DFT results

SrRu2P2 (I4/mmm, tetragonal); r2SCAN; ΔHf -1.04 eV/atom
MoAl12 (Im-3, cubic); PBEsol, quasi-harmonic to first order; average linear thermal expansion coefficient from 300 to 1000 K calculated with PBEsol 14.1 ppm/K; mean linear thermal expansivity at 300 K calculated with the PBEsol functional 13.0 ppm/K; PBEsol Grüneisen parameter γ at 300 K 1.59; isochoric thermal pressure coefficient at 300 K calculated with the PBEsol functional 3.62 MPa/K
BaPd2Ge2 (I4/mmm, tetragonal); r2SCAN, from the optical spectrum; intraband plasma frequency 4.89 eV
NbSiSb (P4/nmm); r2SCAN; fraction of incident solar radiation absorbed by a flat surface 52 %; −ε1/ε2 at 633 nm 0.00; optical reflectance for 633 nm light 47 %; light transmittance τv of a layer of thickness 10 nm under daylight illumination 20 %
ScSiB3O8 (Pna21); r2SCAN; volume per atom 8.9 Å^3/atom
AgCuI2 (P-4m2); r2SCAN+D4; conduction-band density of states effective mass 0.20 mₑ; smallest vertical gap to the next band up among states near the conduction band edge 1.56 eV; lightest principal electron mass 0.20 mₑ; heaviest principal electron mass 0.21 mₑ; vertical energy gap from the conduction band edge to the next band up 1.76 eV; m*_DOS,h 2.22 mₑ
Sc2TcZn (Fm-3m, cubic); r2SCAN; ρ 6.03 g/cm^3; decomposition energy (negative if stable) 40 meV per atom; cohesive energy Ec 4.26 eV/atom; density of states at the Fermi level 0.80 per eV per atom
ThOs(CN)6 (P312, trigonal); r2SCAN, of the electrons alone, at long wavelengths; birefringence 0.124; optical refractive index 1.847
NaRhF4 (Cmmm, orthorhombic); HSE06; calculated direct gap Eg^dir 3.52 eV
KSnSb (P63mc, hexagonal); r2SCAN; volume per atom 36.8 Å^3/atom [experiment: volume = 35.89 Å³/atom (diffraction)]
YAl (Pm-3m, cubic); PBEsol with the coupling to phonons; linear specific heat coefficient 1.92 mJ/(mol K²)
Ba3SrTa2O9 (P63/m, hexagonal); r2SCAN+rVV10; volume per atom 16.3 Å^3/atom [experiment: volume = 16.35 Å³/atom (diffraction)]